DFT results

| Compound | Symmetry | Method | Formation energy [eV per atom] | observed |
|---|---|---|---|---|
| Ba3Hf2Se7 | I4/mmm | r²SCAN+rVV10 | -1.97 | - |
| orthorhombic Sc3P2 | Pnma, no. 62 | r2SCAN | -1.43 | - |
| SrAg2GeSe4 | I222 | r²SCAN+rVV10 | -0.79 | - |
| trigonal MgBe2P2 | P-3m1, no. 164 | r2SCAN | -0.58 | - |
| orthorhombic dysprosium manganite | - | r²SCAN+U | -3.07 | - |
| triclinic Ce2AuP2O | P-1, no. 2 | r2SCAN | -1.90 | - |
| Na3SmBr6 | R-3 | r²SCAN+rVV10 | -1.91 | - |
| orthorhombic magnesium dititanate | Cmc2_1, no. 36 | r2SCAN | -3.25 | MgTi2O5 (Cmcm): formation enthalpy -2509 kJ/mol (298 K, NIST-JANAF thermochemical tables) |